{"compound": "AgGaSO", "space_group": "No. 24", "method": "PBEsol", "volume [Å³ per atom]": 16.7}
{"compound": "ordered In0.5Ga0.5O", "space_group": "No. 166", "method": "HSE06", "volume [Å³ per atom]": 12.6}
{"compound": "ordered In0.5Ga0.5Te0.5S2.5", "space_group": "No. 1", "method": "r²SCAN", "volume [Å³ per atom]": 27.7}
{"compound": "Sc2CuS", "space_group": "No. 63", "method": "PBEsol", "volume [Å³ per atom]": 17.2}
{"compound": "Sc2Pt4AlSi", "space_group": "No. 38", "method": "r²SCAN", "volume [Å³ per atom]": 16.1}
{"compound": "HfTa4C3N", "space_group": "Cm", "method": "PET-OMAD-S (machine-learned potential)", "volume [Å³ per atom]": 12.1}
{"compound": "Eu2PBr", "space_group": "No. 166", "method": "PBEsol", "volume [Å³ per atom]": 26.8, "lab value": "volume = 30.39 Å³/atom (diffraction)"}
{"compound": "PtSeTe", "space_group": "No. 164", "method": "rev-vdW-DF2", "volume [Å³ per atom]": 22.8}
{"compound": "WMo2Cr", "space_group": "No. 216", "method": "PBEsol", "volume [Å³ per atom]": 14.4}
{"compound": "HfMoZr4N6", "space_group": "Pm", "method": "HSE06", "volume [Å³ per atom]": 11.5}
{"compound": "Ta2V2Cr3W5Mo4", "space_group": "No. 121", "method": "r²SCAN", "volume [Å³ per atom]": 14.9}
{"compound": "Li4Pb2SnGeS4Se4", "space_group": "P2", "method": "PBEsol", "volume [Å³ per atom]": 22.4}
{"compound": "Fe2Pd6Ag", "space_group": "No. 12", "method": "r²SCAN", "volume [Å³ per atom]": 14.7}
{"compound": "Ag5Al2", "space_group": "No. 166", "method": "SevenNet-0 (machine-learned potential)", "volume [Å³ per atom]": 17.4}
{"compound": "K8Au4P2BiSb", "space_group": "No. 44", "method": "MACE-MPA-0 (machine-learned potential)", "volume [Å³ per atom]": 32.8}
{"compound": "CoSn4", "space_group": "P4/nbm", "method": "PET-OMat-S (machine-learned potential)", "volume [Å³ per atom]": 23.0}
{"compound": "CoPtAl2", "space_group": "No. 123", "method": "BLYP", "volume [Å³ per atom]": 13.9}
{"compound": "Mn8CN", "space_group": "Fm-3m", "method": "BEEF-vdW", "remark": "doubtful", "volume [Å³ per atom]": 11.7}
{"compound": "V8Co", "space_group": "No. 139", "method": "r2SCAN+rVV10", "volume [Å³ per atom]": 12.7}
{"compound": "VAu8", "space_group": "No. 139", "method": "r²SCAN", "remark": "not the ground state", "volume [Å³ per atom]": 17.3}
{"compound": "ordered Hg0.5Zn0.5Te", "space_group": "No. 156", "method": "MACE-MPA-0 (machine-learned potential)", "volume [Å³ per atom]": 33.2}
{"compound": "gold difluoride (AuF2)", "space_group": "No. 64", "method": "r2SCAN+D4", "volume [Å³ per atom]": 15.2}
{"compound": "Ni2SnSb", "space_group": "Pbcm", "method": "PBEsol", "volume [Å³ per atom]": 16.7}
{"compound": "CaPtAs", "space_group": "No. 187", "method": "PBEsol", "volume [Å³ per atom]": 21.0}
{"compound": "ordered Ba0.5Sr0.5YF5", "space_group": "No. 12", "method": "HSE06", "volume [Å³ per atom]": 20.6}
{"compound": "willemite-type zinc germanate", "method": "MACE-MPA-0 (machine-learned potential)", "volume [Å³ per atom]": 13.9, "lab value": "volume = 13.41 Å³/atom (diffraction)"}
{"compound": "Tl2SeSO4F2", "space_group": "Pm", "method": "PBEsol", "volume [Å³ per atom]": 19.1}
{"compound": "Ag2CdBr4", "space_group": "Fmm2", "method": "GFN1-xTB (tight binding)", "volume [Å³ per atom]": 33.5}
{"compound": "Mg3La3Cu3As2P4", "space_group": "No. 8", "method": "PBEsol", "volume [Å³ per atom]": 20.6}
{"compound": "HfAsP", "space_group": "P4/nmm", "method": "r²SCAN", "volume [Å³ per atom]": 17.4}
{"compound": "Pt6Ag2Zn", "space_group": "No. 69", "method": "MACE-MPA-0 (machine-learned potential)", "volume [Å³ per atom]": 15.8}
{"compound": "TiPd7Cu4", "space_group": "No. 164", "method": "EAM (force field)", "volume [Å³ per atom]": 14.5}